DFT results

* ilmenite CdTiO3, +1% biaxial strain in the (0001) plane: DFT-LDA theoretical E_gap 3.00 eV; vs experimental value: CdTiO3 (R-3): band gap 4.03 eV (film, 174.85 nm, UV-Vis transmission)
* NaLiNb2S6 [R3]: DFT (PBE) (remark: doubtful: the cell is unstable against strain in DFT) c11 76.15 GPa, c12 37.70 GPa, c13 28.62 GPa, c33 64.28 GPa, c44 -0.35 GPa
* In2GaAlO6 [R3], at 6 GPa: PBE+D3 cell volume per atom 10.8 Å³/atom
* Fe2Ni [I4/mmm], +0.8% biaxial strain in the (001) plane: DFT (PBE) electronic DOS in a window of about ±0.2 eV centered on the Fermi energy 0.815 states/eV per atom, average Fermi velocity 3.507 10⁵ m/s, spin polarisation in the vicinity of the Fermi level -46.82 %, highest spin magnetic moment among all atomic sites 2.572 μ_B, E_strained − E_unstrained 1.012 meV/atom, average in-plane stress (σxx + σyy)/2 (tensile > 0) 1.909 GPa